{"compound": "MoCrO₃S₃", "space_group": "Pm", "system": "at a pressure of 3 GPa", "method": "PBE+D3(BJ)", "cell length a [Å]": 4.963, "cell length b [Å]": 5.897, "lattice parameter c [Å]": 5.253, "volumetric mass density [g/cm^3]": 3.498, "avg. NN distance rNN [Å]": 1.856, "shortest S–neighbor distance in the first coordination shell [Å]": 2.006}
{"compound": "Ga₂AlN₃ (gallium aluminum nitride)", "space_group": "R3", "system": "+2.4% (0001) biaxial strain", "method": "DFT (PBE)", "cell length a [Å]": 5.653, "lattice parameter c [Å]": 15.36, "volumetric mass density [g/cm^3]": 4.887, "avg. NN distance rNN [Å]": 1.949, "shortest Ga–neighbor distance in the first coordination shell [Å]": 1.969, "distance from Ga to its farthest first-shell neighbor [Å]": 2.016}
{"compound": "hcp zinc metal", "system": "at a pressure of 10 GPa", "method": "DFT (r2SCAN)", "cell length a [Å]": 2.544, "lattice parameter c [Å]": 4.717, "volumetric mass density [g/cm^3]": 8.213, "avg. NN distance rNN [Å]": 2.544, "shortest Zn–neighbor distance in the first coordination shell [Å]": 2.544, "distance from Zn to its farthest first-shell neighbor [Å]": 2.544, "lab value": "Zn (hcp, P63/mmc) at ambient pressure: density = 7.14 g/cm³ (293 K); Zn (η, hexagonal, P63/mmc) at ambient pressure: a = 2.659, c = 4.935 Å"}
{"compound": "ordered In₁.₅Ga₀.₅O₃", "space_group": "R3", "method": "DFT (PBEsol)", "cell length a [Å]": 5.379, "lattice parameter c [Å]": 14.19, "volumetric mass density [g/cm^3]": 7.146, "avg. NN distance rNN [Å]": 2.047}
{"compound": "monoclinic ZrO2", "space_group": "P21/c", "system": "+1% uniaxial strain along [010]", "method": "DFT (PBEsol)", "cell length a [Å]": 5.106, "cell length b [Å]": 5.267, "lattice parameter c [Å]": 5.268, "volumetric mass density [g/cm^3]": 5.854, "avg. NN distance rNN [Å]": 2.089, "shortest O–neighbor distance in the first coordination shell [Å]": 2.058, "lab value": "ZrO2 (P21/c): a = 5.148, b = 5.203, c = 5.316 Å (on the paper's own axes); unstrained ZrO2 (monoclinic, P21/c): density = 5.73 g/cm³"}
{"compound": "AlVC₂ (aluminum vanadium carbide)", "space_group": "P3m1", "system": "-2% uniaxial deformation along [0001]", "method": "DFT (PBEsol)", "cell length a [Å]": 3.361, "lattice parameter c [Å]": 12.66, "volumetric mass density [g/cm^3]": 4.101, "avg. NN distance rNN [Å]": 1.963, "shortest C–neighbor distance in the first coordination shell [Å]": 1.884, "distance from C to its farthest first-shell neighbor [Å]": 2.116}
{"compound": "Zn₂TiSnO₆ (zinc titanium tin oxide)", "space_group": "R3", "system": "+1% uniaxial deformation along [0001]", "method": "DFT (PBEsol)", "cell length a [Å]": 5.176, "lattice parameter c [Å]": 13.96, "volumetric mass density [g/cm^3]": 6.050, "avg. NN distance rNN [Å]": 1.955, "shortest Zn–neighbor distance in the first coordination shell [Å]": 1.967, "distance from Zn to its farthest first-shell neighbor [Å]": 2.236}
{"compound": "ordered In₀.₅Ga₀.₅N", "space_group": "Pmn2₁", "system": "-1% (001) biaxial strain", "method": "DFT (PBE)", "cell length a [Å]": 3.353, "cell length b [Å]": 5.886, "lattice parameter c [Å]": 5.514, "volumetric mass density [g/cm^3]": 6.487, "avg. NN distance rNN [Å]": 2.005, "shortest Ga–neighbor distance in the first coordination shell [Å]": 1.938}
{"compound": "ordered CsCl₀.₅Br₀.₅", "space_group": "P4mm", "method": "DFT (PBE)", "cell length a [Å]": 4.293, "lattice parameter c [Å]": 25.80, "volumetric mass density [g/cm^3]": 3.993, "avg. NN distance rNN [Å]": 3.706, "shortest Br–neighbor distance in the first coordination shell [Å]": 3.757, "distance from Br to its farthest first-shell neighbor [Å]": 3.762}
{"compound": "Zn₂HfSnO₆ (zinc hafnium tin oxide)", "space_group": "R3", "system": "-1% uniaxial deformation along [0001]", "method": "DFT (PBE)", "cell length a [Å]": 5.351, "lattice parameter c [Å]": 14.23, "volumetric mass density [g/cm^3]": 7.397, "avg. NN distance rNN [Å]": 2.017, "shortest Zn–neighbor distance in the first coordination shell [Å]": 1.994, "distance from Zn to its farthest first-shell neighbor [Å]": 2.016}
{"compound": "TaNbCN", "space_group": "Pm", "method": "DFT (PBEsol)", "cell length a [Å]": 5.150, "cell length b [Å]": 2.852, "lattice parameter c [Å]": 5.966, "volumetric mass density [g/cm^3]": 11.36, "avg. NN distance rNN [Å]": 2.222, "β (conventional cell) [deg]": 90.01}
{"compound": "Ga₂AlP₃ (gallium aluminum phosphide)", "space_group": "I4̄m2", "system": "-0.8% (001) biaxial strain", "method": "DFT (PBE)", "cell length a [Å]": 3.864, "lattice parameter c [Å]": 16.61, "volumetric mass density [g/cm^3]": 3.473, "avg. NN distance rNN [Å]": 2.375, "shortest P–neighbor distance in the first coordination shell [Å]": 2.374, "distance from P to its farthest first-shell neighbor [Å]": 2.380}
{"compound": "zincblende indium monophosphide", "method": "DFT (PBEsol)", "cell length a [Å]": 5.870, "volumetric mass density [g/cm^3]": 4.789, "avg. NN distance rNN [Å]": 2.542, "shortest P–neighbor distance in the first coordination shell [Å]": 2.542, "distance from P to its farthest first-shell neighbor [Å]": 2.542, "lab value": "a = 5.87 Å (cubic, single crystal), density = 4.81 g/cm³ (cubic, 300 K)"}
{"compound": "IrTiSi₄ (iridium titanium silicide)", "space_group": "R3̄m", "system": "at a pressure of 2 GPa", "method": "DFT (PBEsol)", "cell length a [Å]": 3.689, "lattice parameter c [Å]": 23.46, "volumetric mass density [g/cm^3]": 6.352, "avg. NN distance rNN [Å]": 2.473, "average Ti-site bond length (8 nearest neighbors) [Å]": 2.608}
{"compound": "diopside (calcium magnesium disilicate)", "space_group": "C2/c", "method": "DFT (PBE)", "cell length a [Å]": 9.892, "cell length b [Å]": 9.027, "lattice parameter c [Å]": 5.332, "volumetric mass density [g/cm^3]": 3.150, "avg. NN distance rNN [Å]": 1.745, "β (conventional cell) [deg]": 106.5, "lab value": "a = 9.743, b = 8.923, c = 5.251 Å (on the paper's own axes), density = 3.277 g/cm³ (diopside, single crystal, 298 K, X-ray density)"}
{"compound": "TiTaAl2", "space_group": "Amm2", "system": "-1% biaxial strain in the (010) plane", "method": "DFT (PBEsol)", "cell length a [Å]": 2.773, "cell length b [Å]": 5.630, "lattice parameter c [Å]": 24.36, "volumetric mass density [g/cm^3]": 7.410, "avg. NN distance rNN [Å]": 2.773, "shortest Al–neighbor distance in the first coordination shell [Å]": 2.773}
{"compound": "6H-ZnSe", "space_group": "P63mc", "system": "-1.5% uniaxial strain along [1-100]", "method": "DFT (PBEsol)", "cell length a [Å]": 3.941, "lattice parameter c [Å]": 19.58, "volumetric mass density [g/cm^3]": 5.403, "avg. NN distance rNN [Å]": 2.428, "shortest Se–neighbor distance in the first coordination shell [Å]": 2.427, "distance from Se to its farthest first-shell neighbor [Å]": 2.442, "lab value": "unstrained ZnSe (zincblende, F-43m): density = 5.262 g/cm³"}
{"compound": "SnSSe", "system": "freestanding sheet", "method": "DFT (r2SCAN)", "cell length a [Å]": 3.754, "avg. NN distance rNN [Å]": 2.632, "vertical distance between the top and bottom atoms [Å]": 3.036, "shortest S–neighbor distance in the first coordination shell [Å]": 2.603, "distance from S to its farthest first-shell neighbor [Å]": 2.603}
{"compound": "GdCr6Ga6", "space_group": "Immm", "method": "PBE+U", "cell length a [Å]": 5.074, "cell length b [Å]": 8.695, "lattice parameter c [Å]": 8.762}
{"compound": "BST 50/50 (BaSrTi₂O₆)", "space_group": "Pmm2", "method": "DFT (PBEsol)", "cell length a [Å]": 3.933, "cell length b [Å]": 7.860, "lattice parameter c [Å]": 3.981, "volumetric mass density [g/cm^3]": 5.623, "avg. NN distance rNN [Å]": 2.078, "shortest Ba–neighbor distance in the first coordination shell [Å]": 2.765}
{"compound": "ordered Hf₀.₅Ti₀.₅N", "space_group": "R3m", "method": "DFT (PBEsol)", "cell length a [Å]": 3.335, "lattice parameter c [Å]": 16.29, "volumetric mass density [g/cm^3]": 8.074, "avg. NN distance rNN [Å]": 2.013}
{"compound": "ordered Sn₀.₅Ge₀.₅O₂", "space_group": "Pmn2₁", "system": "-1% (010) biaxial strain", "method": "DFT (PBE)", "cell length a [Å]": 3.063, "cell length b [Å]": 9.452, "lattice parameter c [Å]": 4.588, "volumetric mass density [g/cm^3]": 6.384, "avg. NN distance rNN [Å]": 1.960, "shortest Ge–neighbor distance in the first coordination shell [Å]": 1.913}
{"compound": "monoclinic aluminum orthoniobate", "method": "DFT (PBE)", "cell length a [Å]": 12.26, "cell length b [Å]": 3.796, "lattice parameter c [Å]": 6.542, "volumetric mass density [g/cm^3]": 4.212, "avg. NN distance rNN [Å]": 1.876, "β (conventional cell) [deg]": 107.8, "lab value": "a = 12.156, b = 3.735, c = 6.489 Å (X-ray powder diffraction, on the paper's own axes)"}
{"compound": "GePtF₆", "space_group": "R3̄m", "method": "DFT (PBEsol)", "remark": "doubtful", "cell length a [Å]": 8.684, "average Ge-site bond length (12 nearest neighbors) [Å]": 2.840}
{"compound": "GeBiGa₃Te₇", "space_group": "P3m1", "system": "-0.75% (0001) biaxial strain", "method": "r2SCAN+rVV10", "cell length a [Å]": 4.068, "lattice parameter c [Å]": 23.79, "volumetric mass density [g/cm^3]": 6.740, "avg. NN distance rNN [Å]": 2.830, "shortest Ga–neighbor distance in the first coordination shell [Å]": 2.708, "distance from Ga to its farthest first-shell neighbor [Å]": 3.047}
{"compound": "Hf₂Ni₂GeSi₃", "space_group": "Pm", "method": "DFT (PBE)", "cell length a [Å]": 5.527, "cell length b [Å]": 3.699, "lattice parameter c [Å]": 6.427, "volumetric mass density [g/cm^3]": 7.978, "avg. NN distance rNN [Å]": 2.432, "β (conventional cell) [deg]": 90.01}
{"compound": "VMnSi₃ (vanadium manganese silicide)", "space_group": "Cmcm", "method": "DFT (PBE)", "cell length a [Å]": 2.636, "cell length b [Å]": 25.01, "lattice parameter c [Å]": 4.163}
{"compound": "MgCd3Se4", "space_group": "Amm2", "system": "-1.5% uniaxial strain along [100]", "method": "DFT (PBE)", "cell length a [Å]": 4.291, "cell length b [Å]": 8.697, "lattice parameter c [Å]": 12.41, "volumetric mass density [g/cm^3]": 4.857, "avg. NN distance rNN [Å]": 2.640, "shortest Cd–neighbor distance in the first coordination shell [Å]": 2.667}
{"compound": "Pt5Rh3", "space_group": "I4/mmm", "method": "DFT (PBEsol)", "cell length a [Å]": 5.472, "lattice parameter c [Å]": 7.724, "volumetric mass density [g/cm^3]": 18.44, "avg. NN distance rNN [Å]": 2.733, "shortest Pt–neighbor distance in the first coordination shell [Å]": 2.733, "distance from Pt to its farthest first-shell neighbor [Å]": 2.736}
{"compound": "magnesium metastannate (MgSnO₃)", "space_group": "R32", "system": "-1.2% uniaxial deformation along [112̄0]", "method": "DFT (PBEsol)", "cell length a [Å]": 5.258, "lattice parameter c [Å]": 14.23, "volumetric mass density [g/cm^3]": 5.633, "avg. NN distance rNN [Å]": 2.037, "shortest O–neighbor distance in the first coordination shell [Å]": 2.026, "distance from O to its farthest first-shell neighbor [Å]": 2.217}
{"compound": "ordered Hf₀.₇₅Zr₀.₂₅O₂", "space_group": "P4̄2m", "system": "-3% uniaxial deformation along [001]", "method": "DFT (r2SCAN)", "remark": "doubtful: two programs disagree under PBEsol", "cell length a [Å]": 5.085, "volumetric mass density [g/cm^3]": 9.592, "avg. NN distance rNN [Å]": 2.070, "shortest Zr–neighbor distance in the first coordination shell [Å]": 2.096, "distance from Zr to its farthest first-shell neighbor [Å]": 2.096, "average transverse strain [%]": 0.352}
{"compound": "CdSbS2Br", "space_group": "C2/m", "method": "DFT (r2SCAN)", "cell length a [Å]": 13.06, "cell length b [Å]": 3.942, "lattice parameter c [Å]": 9.813, "volumetric mass density [g/cm^3]": 4.973, "avg. NN distance rNN [Å]": 2.601, "β (conventional cell) [deg]": 91.61, "lab value": "a = 12.938 Å (293.15 K, X-ray diffraction, on the paper's own axes)"}